DFT results

Compound; Space group; Functional; Shear modulus [GPa]; Young's modulus [GPa]; observed
AlTa5Ge2; I4/mcm, tetragonal; DFT (r2SCAN); 127; 317; -
MgKCsBr2Cl2; Pmc2_1, orthorhombic; DFT (r2SCAN); 9; 24; -
NaCl-type zinc selenide; -; DFT (r2SCAN); 41; 105; ZnSe (F-43m): shear modulus 29.1 GPa, Young's modulus 71 GPa (polycrystal)
IrRe2B6; Cmcm, orthorhombic; DFT (r2SCAN); 242; 587; -